First-principles data

crystal & symmetry & theory & result & experiment \\
\hline
Zn$_{14}$I$_2$O$_{21}$ & P-3 & DFT (r2SCAN) & calculated energy gap 0.00 eV & - \\
Tl$_3$Cu$_2$Te$_6$ & I4/mmm & r2SCAN+rVV10 & E$_f$ -0.15 eV per atom & - \\
HfZrSi$_2$ & Amm2 & r2SCAN+rVV10 & E$_f$ -0.94 eV per atom & - \\
Na$_2$S$_2$O$_5$ & P2$_1$/m & DFT (r2SCAN) & ρ 2.54 g/cm^3; energy relative to competing phases 116 meV atom⁻¹; E$_{coh}$ 4.09 eV per atom & - \\
Au2Al & Pnma & DFT (r2SCAN) & total solar absorptance of a smooth, flat surface 31 %; −ε$_1$/ε$_2$ at 300 nm 0.71; reflectance at 300 nm 55 %; visible light transmission (VLT) at 10 nm film thickness 17 % & - \\
PdSb$_5$ & P-3m1 & DFT-LDA & average volume per atom 24.9 Å3/atom & - \\
La$_2$RuN$_4$ & I4/mmm & DFT (r2SCAN) & E$_f$ -0.78 eV per atom & - \\
RbCuH2 & C2/c & HSE06 with spin-orbit coupling & calculated energy gap 2.47 eV & - \\
KNbSe$_2$ & P6$_3$/mmc & hybrid DFT (HSE06) & average volume per atom 22.6 Å3/atom & volume 22.34 Å³/atom (diffraction) \\
α-ZrSi & Pnma & DFT (r2SCAN) & calculated energy gap 0.00 eV & band gap 0 eV (B27, metallic, no gap) \\
K$_4$ZnSb$_2$ & R-3m & r2SCAN+rVV10 & ρ 2.64 g/cm^3; energy relative to competing phases 7 meV atom⁻¹; E$_{coh}$ 2.11 eV per atom & - \\
Ga$_3$Al$_2$SbAs$_4$ & Cm & r2SCAN+rVV10, averaged at 300 K & mean hole effective mass m$_h$* 0.29 m_e & - \\